Calculated properties

compound; space group; system; observed; method; mean atomic volume [Å3/atom]
rock-salt zirconium nitride; No. 225; (001) in-plane biaxial strain of +2.4%; unstrained ZrN (Fm-3m): volume 11.99 Å³/atom (diffraction); r²SCAN; 12.5
orthorhombic Ir₅PtW₆; No. 25; P = 10 GPa; -; PW91; 14.9
orthorhombic GeO₆Si₂; No. 21; P = 10 GPa; -; r²SCAN; 13.4
rhombohedral Li₂NbRh₄Sc; No. 166; -; -; PET-OMat-S (machine-learned potential); 14.7